Calculations on Br2 Cd1 F2 K2 (No. 123) with SevenNet-l3i5+D3(BJ) (machine-learned potential) yield an average volume per atom of 27.2 Å3/atom.

With LDA, we obtain for Co8SiGe3 (Imm2) (at 4 GPa) an average volume per atom of 10.6 Å3/atom.

Calculations on Al2 Lu1 O6 Y1 (No. 164) (biaxially strained by -2.4% in the (0001) plane) with PBEsol yield a strain component in the direction normal to (0001) of 2.561 %.

Calculations on InSb-I (+1.2% uniaxial deformation along [111]) with r2SCAN yield an average volume per atom of 35.5 Å3/atom. As measured, unstrained InSb (F-43m) has a volume of 33.85 Å³/atom (diffraction).

With PET-OMat-S (machine-learned potential), we obtain for C3 Si3 Sn2 Zr2 (No. 160) an average volume per atom of 16.7 Å3/atom.

With LDA, we obtain for ordered In0.5Ga1.5O3 (No. 7) (remark: doubtful: it includes the strain energy of another functional's geometry) a formation energy per atom of -2.00 eV/atom.

Calculations on Ba3HfTi2O9 (Pmm2) (+2.4% biaxial strain in the (100) plane, other dimensions held) with PBE (remark: doubtful) yield an effective mass of electrons of 0.88 mₑ.

Calculations on an ultrathin sheet of Bi2 Ge1 Te4 with LDA yield an effective mass of electrons of 0.10 mₑ.

Calculations on As1 Ga2 N3 Sb2 (No. 8) with PBE yield a calculated band gap of 0.00 eV.

With PET-OMat-S (machine-learned potential), we obtain for Cr1 Mo1 N3 Ti1 (No. 156) an average volume per atom of 9.5 Å3/atom.

With CHGNet 0.3.0 (machine-learned potential), we obtain for rock-salt AlN (biaxially strained by -1.5% in the (110) plane) a lowest zone-center optical phonon frequency (negative if imaginary) of 317.7 cm⁻¹.

With PBEsol, we obtain for W2Re (Fmmm) (+1% biaxial strain in the (001) plane) a maximum first-shell bond length around rhenium of 2.742 Å and a strain component in the direction normal to (001) of -0.901 %.